In experiments on Co (β (HCP), P63/mmc), the mean surface energy is 2.1 J/m². A (0001)-oriented surface of α-cobalt metal (6.0 Å film) was studied in MACE-MPA-0 (machine-learned potential), where its surface energy σ equals 2.3 J/m².
Within PBEsol, a neutral Ti vacancy (VTi) in columbite titanium(IV) oxide (24-atom cell) is found to have an average outward movement of the atoms coordinating the defect site of 0.157 Å and a largest displacement magnitude among host-lattice atoms of 0.292 Å.
A (010)-oriented surface of orthorhombic ordered W0.5Mo0.5 in No. 67 (8.9 Å film) was studied in EAM (force field), where its surface energy σ equals 2.4 J/m².
An isolated sheet of rhombohedral ZrYCl2 in No. 160 (2 layers) was studied in r2SCAN+D3(BJ), where its density of states within about 0.2 eV of the Fermi energy equals 0.778 states/eV per atom.
Within LDA, tetragonal ordered Si0.5Ge0.5O2 in No. 109 is found to have a ΔEf of -2.6 eV per atom.
Within LDA, the (001) surface of baddeleyite-type NbNO in P21/c (7.7 Å film) (remark: doubtful: it includes the strain energy of another functional's geometry) is found to have a surface energy σ of 2.1 J/m².
Within LDA, a sheet of NbSeTe in P63mc (3 layers) (remark: doubtful) is found to have an electron work function of 5.3 eV.
A neutral Mg vacancy (VMg) in trigonal Al2MgSiO6 in No. 164 (40-atom cell, from the pure elements) was studied in r2SCAN+D4 (remark: doubtful: it includes the strain energy of another functional's geometry), where its defect formation enthalpy ΔHf equals 10.0 eV.
Within r2SCAN, Ge on the N site (GeN) in rhombohedral Al3NO3 in No. 166 (1 in 4) (remark: doubtful: it includes the strain energy of another functional's geometry) is found to have a ΔE_sub of 9.9 eV.
Within LAK, an isolated sheet of rhombohedral BiSbSeTe2 in No. 160 (1 layer) is found to have a conduction-band effective mass of 0.12 m_0.
Within PET-OMat-S (machine-learned potential), a sheet of ScSbSeTe2 in R3m (1 layer) (remark: doubtful: it includes the strain energy of another functional's geometry) is found to have a ΔEf of -0.7 eV per atom.
Within rev-vdW-DF2, monoclinic In3Se2S in No. 8 is found to have a conduction-band effective mass of 0.07 m_0.
Within PBEsol, Sb substituting for Te in PbSnSeTe in R3m (1 in 7) is found to have a lattice parameter a of 4.370 Å and a mean distance between the dopant and its 6 nearest neighbours of 3.070 Å.
Within PBE, a (110)-oriented surface of cubic NiFeBeSi in No. 216 (7.6 Å film) (remark: doubtful: it includes the strain energy of another functional's geometry) is found to have a surface energy σ of 2.3 J/m².
In experiments on Mg0.5Zn0.5O (alloy), the band gap is 4.5 eV (film, metastable solid solution). A neutral Mg vacancy (VMg) (site 1 of 3) in trigonal ordered Mg0.5Zn0.5O in No. 156 (36-atom cell) was studied in r2SCAN (remark: doubtful: the moment doesn't fit the electron count, so bands are partly filled on this k-mesh), where its computed largest energy gap near the Fermi level equals 2.088 eV and its computed energy separation between the highest filled and lowest empty states equals 0.000 eV.
Measurements on Fe2Sr3O5Br2 (I4/mmm) find an ordered moment of 4.08 μB (for Fe, 4 K, neutron powder diffraction). tetragonal Fe2Sr3O5Br2 in No. 139 was studied in r2SCAN+rVV10 (remark: not the ground state), where its density of states within about 0.4 eV of the Fermi energy equals 0.163 states/eV per atom, its electron spin polarization in an energy window around EF equals -52.83 % and its maximum local spin moment equals 3.610 μB.
Within PET-OMAD-S (machine-learned potential), monoclinic ordered SnGe0.5Si1.5N4 in No. 6 is found to have a ΔEf of -0.5 eV per atom.
Measurements on PtSi (Pnma) find a work function of 5.4 eV (300 K). Within PBEsol, a (010)-oriented surface of MnP-type platinum monosilicide (5.4 Å film) is found to have an electron work function of 4.9 eV.
A neutral Zn vacancy (VZn) in tetragonal zinc monoselenide in No. 119 (under -1% of biaxial strain in the (001) plane, 32-atom cell, Se-rich) was studied in PBE, where its defect formation enthalpy ΔHf equals 1.8 eV.
An isolated sheet of monoclinic SnTaS4 in No. 10 (2 layers) was studied in r2SCAN+D3(BJ)-ATM, where its computed electronic band gap equals 0.0 eV.
The (100) surface of AgCoGaO3 in Pmn21 (6.0 Å film) was studied in r2SCAN+rVV10, where its magnetization M equals 0.5 Bohr magnetons per atom.
Within PBE+D3(BJ), an isolated sheet of monoclinic ordered W0.5Mo0.5Se2 in No. 12 (1 layer) is found to have an ionization potential of 5.2 eV.
As on the N site (AsN) (site 4 of 4) in monoclinic GaAl2In3N6 in No. 8 (1 in 24) was studied in PET-OMat-S+D3(BJ) (machine-learned potential), where its ΔE_sub equals 3.5 eV.
HfSeTe in P2/m was studied in LAK (remark: doubtful: it includes the strain energy of another functional's geometry), where its ΔEf equals -1.1 eV per atom.
Within PBE+D3(BJ), a neutral W vacancy (site 2 of 3) in W2S3Se in P-6m2 (36-atom cell) is found to have an average outward movement of the atoms coordinating the defect site of -0.033 Å and a largest displacement magnitude among host-lattice atoms of 0.137 Å.
Within PET-MAD-S 1.6 (machine-learned potential), SO3 in R-3c is found to have a highest phonon frequency at q = 0 for the cell used in the calculation of 842.6 cm⁻¹.
When Sb2Se3 (Pnma) is measured, the electron affinity is 4.15 eV. An isolated sheet of orthorhombic diantimony triselenide in No. 62 (2 layers) was studied in PBE+D3, where its E_vac − E_CBM equals 4.2 eV.
Within PET-OMat-S (machine-learned potential), a (11-20)-oriented surface of trigonal Cd2AsBr in No. 156 (4.4 Å film) is found to have a surface energy σ of 0.1 J/m².
Within r2SCAN+D3(BJ), a (100)-oriented surface of tetragonal zirconium oxide sulfide in No. 129 (19.9 Å film) is found to have an E_vac − E_CBM of 4.7 eV.
Within r2SCAN+rVV10, a (110)-oriented surface of zinc-blende Si0.5Ge0.5 in No. 216 (3.9 Å film, hydrogen-capped) (remark: doubtful: it includes the strain energy of another functional's geometry) is found to have a surface formation energy with respect to the bulk and H2 molecules of 0.316 J/m².
Within LAK, tetragonal Ni4TiAs2 in No. 136 is found to have a computed electronic band gap of 0.0 eV.
Within HSE06, cubic titanium orthosilicate in No. 216 is found to have a computed largest energy gap near the Fermi level of 5.864 eV and a computed energy separation between the highest filled and lowest empty states of 5.864 eV.